Q: What does PBEsol give for monoclinic TlBiO₂ (thallium bismuth oxide) (P2₁/m, no. 11)?
A: The formation energy per atom is -0.99 eV/atom.

Measurements on HgTe (F-43m) find a linear thermal expansion coefficient of 4.7 10⁻⁶/K (300 K, handbook value) and a Grüneisen parameter of -1.2 (limit T to 0 K, from thermal data).
Task: estimate the PBEsol, quasi-harmonic to first order result for cinnabar-type mercury(II) telluride.
Answer: average linear thermal expansion coefficient at 300 K (PBEsol) 23.5 ×10⁻⁶ K⁻¹ and GGA-PBEsol mean Grüneisen coefficient at 300 K 1.57

Task: estimate the HSE06+D3 result for orthorhombic LiAuS (lithium gold sulfide) (Fddd, no. 70).
Answer: theoretical minimum direct band gap 1.78 eV, density 7.39 g/cm3 and decomposition energy (negative if stable) 4 meV atom⁻¹

Task: estimate the HSE06+D3 result for triclinic GeSbH₄Cl₃ (P1, no. 1).
Answer: cell volume per atom 18.5 Å³/atom

Task: estimate the r2SCAN result for tetragonal FePtAu intermetallic (P4mm, no. 99).
Answer: largest atom-resolved magnetic moment 3.33 μ_B, saturation magnetization 0.00 T, absolute spin polarisation at the Fermi level 0.0 % and energy advantage of parallel spin alignment over the best alternative arrangement -1 meV per magnetic atom

Task: estimate the r2SCAN result for hexagonal Ca₃Bi₂Sb (calcium bismuth antimonide) (P6₃/mcm, no. 193).
Answer: density 5.37 g/cm3, decomposition energy (negative if stable) 5 meV atom⁻¹, cohesive energy Ec 3.22 eV/atom and DOS at EF 0.27 per eV per atom

Task: estimate the r2SCAN result for Li12BaCa4 (P-6m2).
Answer: density 1.25 g/cm3, cohesive energy Ec 1.71 eV/atom and DOS at EF 0.695 per eV per atom

Task: estimate the PBE result for orthorhombic Li₄MgBi₂ intermetallic (I2₁2₁2₁, no. 24).
Answer: density 4.96 g/cm3, decomposition energy (negative if stable) 11 meV atom⁻¹ and cohesive energy Ec 2.34 eV/atom

Q: What does RPBE give for hexagonal KNiBr₃ (potassium nickel bromide) (P6₃/mmc, no. 194) (compare: mixture)?
A: The GGA-RPBE atomic volume is 32.15 Å³/atom, the RPBE formation energy is -0.907 eV/atom and the maximum local magnetic moment (RPBE) is 1.43 μ_B.

Q: What does G0W0 from r2SCAN give for rhombohedral RbSrCl₃ (rubidium strontium chloride) (R3̄, no. 148) (start: r²SCAN)?
A: The lowest direct Eg^QP (G0W0 from r2SCAN) is 8.51 eV and the G₀W₀/r²SCAN gap difference Eg(direct) − Eg(fundamental) is 0.00 eV.

Q: What does r2SCAN give for tetragonal YNiBeSi₂ (yttrium nickel beryllium silicide) (I4̄m2, no. 119)?
A: The formation energy per atom is -0.72 eV/atom.

Task: estimate the r2SCAN result for NaPdF6 (R-3).
Answer: total magnetic moment per atom 0.12 μ_B/atom

Task: estimate the r2SCAN+rVV10 result for tetragonal Na₃SbS₄ (sodium tetrathioantimonate) (I4̄2m, no. 121).
Answer: shear modulus of elasticity 5 GPa and Young's modulus of elasticity 15 GPa

Q: What does PBE give for orthorhombic Cs₂AuAs (cesium gold arsenide) (Cmcm, no. 63)?
A: The total magnetic moment per atom is 0.00 μ_B/atom.

Q: What does r2SCAN give for monoclinic Li₅AuO₄ (lithium gold oxide) (C2/m, no. 12)?
A: The formation energy per atom is -1.66 eV/atom.

Q: What does r2SCAN give for orthorhombic Li₃Ti₄O₉ (lithium titanium oxide) (Amm2, no. 38)?
A: The density is 3.62 g/cm3, the decomposition energy (negative if stable) is 66 meV atom⁻¹, the cohesive energy Ec is 6.05 eV/atom and the DOS at EF is 0.11 per eV per atom.

Q: What does r2SCAN+U give for cubic CsKFe₄O₇ (cesium potassium iron oxide) (F4̄3m, no. 216)?
A: The density is 4.20 g/cm3 and the decomposition energy (negative if stable) is 97 meV atom⁻¹.

Q: What does r2SCAN+rVV10 give for tetragonal Fr₄TlIBr₄ (P4mm, no. 99)?
A: The cell volume per atom is 40.1 Å³/atom.

Q: What does r2SCAN+U+rVV10 give for Os2WMo2Cl15 (R32)?
A: The cell volume per atom is 24.1 Å³/atom.

Q: What does r2SCAN give for triclinic Fe₂V₂O₇ (iron vanadium oxide) (P1̄, no. 2)?
A: The density is 4.85 g/cm3 and the cohesive energy Ec is 5.68 eV/atom.

Q: What does PBE give for rhombohedral LaAuO (lanthanum gold oxide) (R3̄m, no. 166)?
A: The density is 8.97 g/cm3, the decomposition energy (negative if stable) is 71 meV atom⁻¹ and the cohesive energy Ec is 5.62 eV/atom.

Q: What does HSE06 give for tetragonal CsLaTe₄ (cesium lanthanum telluride) (P4/nbm, no. 125)?
A: The theoretical minimum direct band gap is 1.75 eV.

Task: estimate the r2SCAN+U result for monoclinic Ac₂NiVO₆ (actinium nickel vanadium oxide) (C2/m, no. 12).
Answer: density 8.82 g/cm3 and decomposition energy (negative if stable) -9 meV atom⁻¹

Q: What does r2SCAN give for hexagonal ScCuGe (scandium copper germanide) (P6̄m2, no. 187)?
A: The density is 6.14 g/cm3, the decomposition energy (negative if stable) is 60 meV atom⁻¹, the cohesive energy Ec is 4.58 eV/atom and the DOS at EF is 0.22 per eV per atom.

Q: What does HSE06 give for orthorhombic ScO(OH) (scandium oxide hydroxide) (Pmn2₁, no. 31)?
A: The theoretical Eg is 6.32 eV.

Task: estimate the r2SCAN result for cubic MoH (molybdenum hydride) (F4̄3m, no. 216).
Answer: theoretical Eg 0.00 eV

Task: estimate the r2SCAN result for AlTaN2 (P63/mmc).
Answer: cell volume per atom 9.4 Å³/atom

Q: What does r2SCAN+rVV10 give for orthorhombic RbPaF₆ (rubidium protactinium fluoride) (Cmme, no. 67)?
A: The density is 5.12 g/cm3, the decomposition energy (negative if stable) is -42 meV atom⁻¹ and the cohesive energy Ec is 5.54 eV/atom.

Task: estimate the PBE result for Dy2Rh2Sn (P4/mbm).
Answer: density 10.18 g/cm3, decomposition energy (negative if stable) 69 meV atom⁻¹ and DOS at EF 0.79 per eV per atom

Task: estimate the r2SCAN+rVV10 result for monoclinic W₂O₅Cl₂ (C2/c, no. 15).
Answer: formation energy per atom -2.04 eV/atom

Task: estimate the r2SCAN+rVV10 result for orthorhombic TlAgCdTe₂ (thallium silver cadmium telluride) (Pnma, no. 62) (NM calculation).
Answer: formation energy per atom -0.28 eV/atom

Q: What does r2SCAN+rVV10 give for rhombohedral Rb₃Mo₂I₉ (rubidium molybdenum iodide) (R3m, no. 160)?
A: The largest atom-resolved magnetic moment is 2.28 μ_B and the saturation magnetization is 0.12 T.